Simulation summary

| Crystal | Symmetry | Case | Functional | Remark | Result | experiment |
|---|---|---|---|---|---|---|
| ScTi2N3 | P-3m1 | - | PBEsol with the coupling to phonons | - | linear specific heat coefficient 6.89 mJ/(mol K²) | - |
| LuPdGa | P-62m | - | r²SCAN | - | magnetic moment 0.00 Bohr magnetons per atom | - |
| CaCu2Zn9 | I4_1/amd | - | HSE06 | - | theoretical bandgap energy 0.00 eV | - |
| SrPdSn3 | I4mm | - | r²SCAN+rVV10 | - | heat of formation -0.62 eV atom⁻¹ | - |
| chalcopyrite ZnSiP2 | I-42d | (110) surface | r²SCAN+rVV10 | - | ionization potential (IP) 5.80 eV | - |
| Hg5Te4Se (11-20) surface | R3m | - | r²SCAN+rVV10 | - | surface energy 0.25 J/m² | - |
| Mg5TeSe4 | Immm | - | r²SCAN | - | heat of formation -1.34 eV atom⁻¹ | - |
| Ba2VO4 | P2_1/c | - | HSE06 | - | theoretical bandgap energy 2.57 eV | - |
| HfMnGe | P-62m | - | r²SCAN | - | theoretical bandgap energy 0.00 eV | - |
| SrSbF5 | Pbcm | - | r²SCAN | - | theoretical bandgap energy 5.32 eV | - |
| ZnSc3N2 | P63/mmc | (10-10) surface | r²SCAN | - | surface energy 1.21 J/m² | - |
| CaNiGe2O6 | C2/c | - | r²SCAN+U | - | crystal density 4.79 g cm⁻³; formation energy with respect to competing phases 6 meV atom⁻¹ | - |
| Sr2GdCu3O7 | Pmmm | - | r²SCAN+DMFT at 600 K, paramagnetic | - | largest DMFT instantaneous on-site magnetic moment (z component) 0.87 μ_B; largest persistent on-site moment along one axis in the paramagnetic DMFT solution 0.31 μ_B; PM-phase electronic gap within DMFT 0.0 eV | - |
| Hf4TiC5 (310) surface | I4/m | - | r²SCAN | - | WF 4.21 eV | - |
| Sr2YOsO6 | P21/c | - | HSE06 | - | theoretical smallest direct gap 2.41 eV | - |
| Na2Mn3O7 | P-1 | - | HSE06 | - | theoretical bandgap energy 3.48 eV | - |
| zinc-blende beryllium polonide | - | - | HSE06 | - | theoretical bandgap energy 2.21 eV | - |
| Cs2PdAs2 | Cmcm | - | r²SCAN+rVV10 | - | heat of formation -0.45 eV atom⁻¹ | - |
| Sr6Nb7O21 | R-3 | - | r²SCAN | - | shear modulus 100 GPa; Young's modulus 256 GPa | - |
| Mn2Fe3Al4 | C2/m | - | r²SCAN | the magnetic order is undecided | magnetic moment 0.00 Bohr magnetons per atom | - |
| DyFe6GaGe5 | P-6m2 | - | r²SCAN | - | heat of formation -0.25 eV atom⁻¹ | - |
| ScHf4NbSi4 | Pm | - | r²SCAN | - | crystal density 9.02 g cm⁻³; formation energy with respect to competing phases 35 meV atom⁻¹; cohesive energy (E_coh) 6.27 eV atom⁻¹; electronic density of states at the Fermi level N(E_F) 0.64 per eV per atom | - |
| Ge5Si11 (10-1) surface | P1 | - | r²SCAN | may be polar | surface energy 1.46 J/m² | - |
| CuNi3O6 | P-1 | - | r²SCAN | - | bulk modulus B_0 110 GPa | - |
| 2H-molybdenum disulphide | - | - | r²SCAN+rVV10 | - | heat of formation -0.99 eV atom⁻¹ | formation enthalpy = -64.96 kcal/mol |
| brannerite-type magnesium metavanadate | - | - | r²SCAN | - | heat of formation -2.66 eV atom⁻¹ | formation enthalpy = -2200 kJ/mol (298 K, Kubaschewski's thermochemical tables) |
| CaTi2O4 (110) surface | Cmcm | - | GGA-PBEsol | - | surface energy 1.36 J/m² | - |
| Na3InCl6 | P-31c | - | HSE06 | - | theoretical smallest direct gap 5.40 eV; theoretical band gap including spin-orbit coupling 5.36 eV | - |
| AcGaO3 | Pm-3m | - | GW (G0W0@r²SCAN) | - | theoretical bandgap energy 5.50 eV | - |
| Li3RhAl4 | I4/mmm | - | r²SCAN | - | shear modulus 59 GPa; Young's modulus 142 GPa | - |
| Al2S3 | R-3c | element: Al | GIPAW in r²SCAN-L, on the structure from r²SCAN | - | mean ²⁷Al isotropic chemical shift δ_iso 12 ppm; largest ²⁷Al shielding span 5 ppm | - |
| Ta6AlSb (100) surface | Pm-3 | - | r²SCAN | - | WF 4.16 eV | - |